formula; space group; system; method; remark; result; measured
lanthanum dialuminide; P6/mmm; -; DFT (r2SCAN); -; volume 24.6 Å³/atom; -
RbCaInP2; P-4m2; -; MACE-MPA-0 (machine-learned potential); -; formation energy -0.54 eV/atom; -
Ni2AgAl; Fm-3m; -; DFT (PBEsol); without LO-TO splitting; highest zone-center phonon 277 cm-1; -
beta-tungsten disilicide; -; +2% biaxial strain in the (11-20) plane; DFT (r2SCAN); -; lowest optical phonon at the zone centre (negative if imaginary) 147.2 cm⁻¹; -
GaNbTe4; P2/m; -; PBE+D3(BJ); -; mean distance from the Te site to its 3 nearest neighbours 2.809 Å; -
ordered Hf0.25Zr0.75O2; P-4m2; +0.75% biaxial strain in the (001) plane; DFT (PBE); -; "lattice constant a 3.644 Å; lattice constant c 10.51 Å; density 6.903 g/cm³; mean distance to the nearest neighbour 2.084 Å; shortest distance from O to its first shell of neighbours 2.080 Å; longest distance from O to its first shell of neighbours 2.086 Å"; -
thallium bismuth sulfide; R-3m; -0.75% biaxial strain in the (0001) plane; DFT (PBE); -; lowest optical phonon at the zone centre (negative if imaginary) 36.91 cm⁻¹; -
CuAu-ordered Al0.5Ga0.5N; P-4m2; -; DFT (LDA); without LO-TO splitting; highest zone-center phonon 704 cm-1; -
FeTaS4; P-6m2; -; rev-vdW-DF2; -; magnetic moment 0.23 μB/atom; -
CuAl3; Pm-3m; -; DFT (r2SCAN); -; bulk modulus 106 GPa; -
hexagonal boron nitride; -; at 2 GPa; DFT (LDA); -; volume 8.3 Å³/atom; BN (P63/mmc) at ambient pressure: volume = 9.04 Å³/atom (diffraction)
ordered SnS0.5Se0.5; P4/mmm; +1.6% uniaxial strain along [100]; DFT (PBEsol); -; lowest optical phonon at the zone centre (negative if imaginary) -63.47 cm⁻¹; -